When mercury monobromide (space group I4/mmm) is calculated with DFT-LDA, the volume is 28 Å³ per atom. Experimentally, HgBr (I4/mmm) has a volume of 30.00 Å³/atom (diffraction).
When Mo₄SSeTe₆ (space group P3m1) is calculated with rev-vdW-DF2, the volume is 24 Å³ per atom.
We ran DFT (PBE) on AuInMg₂ (space group Pmm2) (-2% biaxial strain parallel to (010)) and found that its volume is 21 Å³ per atom.
When TiTa (space group P4/mmm) is calculated with DFT (PBE), the volume is 18 Å³ per atom.
We ran DFT (r2SCAN) on trirutile lithium hexafluorotitanate (ε_[100] = -1.5%, uniaxial) and found that its volume is 10 Å³ per atom. Experimentally, unstrained Li2TiF6 (P42/mnm) has a volume of 10.64 Å³/atom (diffraction).
When WSeO6 (space group P4mm) is calculated with DFT (PBE), the volume is 14 Å³ per atom.
We ran DFT (PBEsol) on GaO₂Rb (space group Fd3̄m) and found that its volume is 18 Å³ per atom.
We ran DFT (PBE) on hcp iridium and found that its volume is 15 Å³ per atom. When Ir (Fm-3m) is measured, the volume is 14.15 Å³/atom (diffraction).